rock-salt titanium nitride was studied in r2SCAN meta-GGA, where its V/N equals 9.5 Å^3/atom. As measured, it has a volume of 9.51 Å³/atom (diffraction). Within GW (G0W0@PBE), InAlP2 (P-4m2) (-1.5% biaxial strain in the (001) plane) is found to have a calculated direct band gap of 2.465 eV. Experimentally, In0.5Al0.5P (zincblende random alloy, F-43m) has a smallest direct gap of 2.6 eV (film, low-temperature optical absorption).